Within HISS, the (10-10) facet of trigonal In6Au7Sb2 [#164] (7.9 Å film) is found to have an E_vac − EF of 4.60 eV.

Within SG4, monoclinic Sn2Ag3Au4 [#12] is found to have a D(E) averaged from about 0.2 eV below to about 0.2 eV above EF of 0.252 states/eV per atom.

BaGaSbF [P4/nmm] was studied in r²SCAN, where its calculated energy band gap equals 0.00 eV.

A slab cut parallel to the (100) plane of In3Y4Mg (about 10 Å thick ({110} on the underlying cubic axes)) was studied in r²SCAN, where its calculated energy band gap equals 0.00 eV.

A lead-on-hafnium substitution in tetragonal HfScN2 [#123] (1 in 8) was studied in r²SCAN, where its substitutional energy equals 7.31 eV.

Within HSE06, In4Ga2PAs5 [P1] is found to have a calculated largest gap near EF of 0.678 eV and a calculated gap between the highest occupied and lowest unoccupied levels of 0.678 eV.

Within HSE06, the (100) facet of tetragonal CoRh [#141] (5.4 Å film) is found to have a D(E) averaged from about 0.2 eV below to about 0.2 eV above EF of 0.336 states/eV per atom, a spin polarisation in the vicinity of the Fermi level of -56.17 % and a largest single-site spin moment (m_max) of 2.247 μ_B.

A neutral calcium-on-lanthanum antisite in rhombohedral CoLa2CaO6 [#148] (30-atom cell, from the pure elements) was studied in PBEsol, where its E_f equals 2.65 eV.

Within r²SCAN, a neutral copper-on-selenium antisite (site 2 of 2) in triclinic ZnCu2SiSSe3 [#1] (40-atom cell, from the pure elements) is found to have an E_f of 3.42 eV.

orthorhombic AuCu5La2 [#38] was studied in PBEsol, where its D(E) averaged from about 0.4 eV below to about 0.4 eV above EF equals 0.560 states/eV per atom, its highest Γ-point phonon frequency of the simulation cell equals 200.7 cm⁻¹ and its excess enthalpy over a mechanical mixture of P63/mmc LaAu3 and P63/mmc LaCu3 equals -8.161 meV/atom.

Within r²SCAN, the (100) facet of orthorhombic PtCa2O4 [#55] (8.6 Å film) is found to have a calculated direct band gap of 0.755 eV.

A calcium-on-tantalum substitution in β-TaNO (1 in 8) was studied in PBEsol (remark: doubtful: the cells may be in different spin or electronic states, so their differences needn't come from the stated change), where its calculated largest gap near EF equals 1.291 eV and its calculated gap between the highest occupied and lowest unoccupied levels equals 0.000 eV. In the lab, undoped TaNO (P21/c) shows a band gap of 2.4 eV (powder, metal-loaded photocatalyst).

Within r²SCAN0, monoclinic ordered Al0.25In0.5Ga0.25P0.25As0.75 [#8] (remark: doubtful: it includes the strain energy of another functional's geometry) is found to have an excess enthalpy over a mechanical mixture of P3m1 In3GaPAs3 and P3m1 Al3GaPAs3 of 3.543 meV/atom.

Within HSE06, a (110) film of PtHg (about 8 Å thick, with Ag for the outermost Hg) is found to have a calculated energy band gap of 0.00 eV.

Within PET-OMAD-S (machine-learned potential), Sr2GeSe4 [Ama2] is found to have a mean atomic volume of 28.1 Å³ per atom. Experimentally, Sr2GeSe4 (Ama2) has a volume of 28.70 Å³/atom (diffraction).

monoclinic CuAu4 [#12] was studied in r²SCAN+SOC, where its D(E) averaged from about 0.4 eV below to about 0.4 eV above EF equals 0.281 states/eV per atom.